First-principles data

formula  symmetry  functional  atomic volume [Å³ per atom]  expt.
trigonal Bi2 Cs1 Na5  #156  r2SCAN  37.5  -
Pt2AuZn3  P4/mmm  PET-OMat-S (machine-learned potential)  15.2  -
tetragonal Pt2 S1 Se1  #123  PBEsol  16.6  -
monoclinic Na4 S1 Se3 Sr2  #8  PBEsol  26.4  -
trigonal Cu1 Hf2 Zn6  #164  PET-OMat-S (machine-learned potential)  15.8  -
orthorhombic Ag1 Bi2 Cu1 In2  #22  r2SCAN  23.6  -
AgAlSe2  R-3m  r2SCAN  23.1  AgAlSe2 (I-42d): volume = 23.83 Å³/atom (diffraction)
CsNaSb  I4/mmm  PET-MAD-S 1.6 (machine-learned potential)  41.7  -
tetragonal Ba1 Ge3 Pd1  #107  PBEsol  21.1  -
monoclinic Ag1 Au1 Cd4 Ga2 O8  #5  PBEsol  14.9  -
TlSe-type InGaSe2  #140  r2SCAN  26.1  -
tetragonal Au4 Ce1 Zn2  #139  PBEsol  18.0  -
tetragonal Ag1 O1 Y1  #129  SevenNet-l3i5 (machine-learned potential)  19.3  -
monoclinic Mo5 S3 Se7  #8  PET-OMAD-S+D3(BJ) (machine-learned potential)  17.9  -
tetragonal Ca4 Pb1 Te5  #139  HSE06  33.0  -
trigonal Ba2 H2 S1  #164  PET-OMAD-S (machine-learned potential)  24.9  -